lithium metathioborate (LiBS2) [I-42d] | PET-OMAD-S (machine-learned potential) | volume 14.5 Å³ per atom
BaSrZrSnO6 [I-4] | PBEsol | volume 13.9 Å³ per atom
Nb3WC4 [Pm-3m] | PBEsol | a 4.418 Å
indium monoselenide (InSe) [Pnnm] | MS2 | theoretical smallest direct gap 1.288 eV; vs experiment: InSe (hexagonal layered): smallest direct gap = 1.4 eV
Co3Al2GeO8 [Imm2], neutral Co vacancy (4-fold site), 28-atom cell, from the pure elements | LDA (remark: doubtful: it includes the strain energy of another functional's geometry) | formation enthalpy 0.11 eV
Re3MoO12 [P4/mmm], O-site Cl (site 4 of 4), 1 in 24 | WC (remark: doubtful: it includes the strain energy of another functional's geometry) | substitution energy 2.41 eV
calcium hydride fluoride (CaHF) [F-43m], (110) slab, 9.7 Å film | PBE | theoretical smallest direct gap 4.172 eV
TaNi2, (110) thin film, about 11 Å thick, with Fe for the outermost Ni | LDA | total magnetic moment per atom 0.43 μ_B/atom
TaMo [Cmmm], (010) surface, 14.0 Å film | LDA (remark: doubtful: it includes the strain energy of another functional's geometry) | surface energy σ 3.06 J/m2
6H-silicon carbide [P6_3mc], Si-site vanadium (site 2 of 3), 1 in 24 | LDA (remark: doubtful: it includes the strain energy of another functional's geometry) | substitution energy 2.56 eV
HfNbCP [P4/mmm] | PBEsol | volume 14.1 Å³ per atom
Zr4C3N [Pm-3m], neutral Zr vacancy (next to 6 C), 32-atom cell | PBE | mean radial displacement of the defect's first coordination shell (positive outward) 0.080 Å | largest displacement of a host atom 0.080 Å
TaCrMoC3 [P3m1], under +1% of biaxial strain in the (0001) plane | r2SCAN | D(E) averaged from about 0.4 eV below to about 0.4 eV above E_F 0.409 states/eV per atom | spin polarisation of the electronic states near the Fermi level 8.24 % | maximum spin magnetic moment on a single atom 2.050 μB
ordered PbS0.25Se0.5Te0.25 [C2/m] | MACE-MPA-0 (machine-learned potential) | volume 30.7 Å³ per atom
(11-20)-oriented WC-type niobium mononitride surface, 4.4 Å film | LDA (remark: doubtful: it includes the strain energy of another functional's geometry) | surface energy σ 3.36 J/m2
zincblende mercuric selenide | r²SCAN+D3(BJ) | polycrystalline shear modulus in the Voigt-Reuss-Hill approximation 12.38 GPa | Hill Young's modulus E_H 34.42 GPa | C11 60.43 GPa | C12 47.98 GPa | C44 19.56 GPa | Poisson's ratio (Voigt–Reuss–Hill average) 0.390; vs experiment: shear modulus = 14.8 GPa (isotropic average of measured elastic constants), C11 = 61 GPa (300 K), C12 = 46.4 GPa (ultrasonic), C44 = 22.7 GPa (ultrasonic wave velocities), Poisson's ratio = 0.361 (isotropic average of measured elastic constants)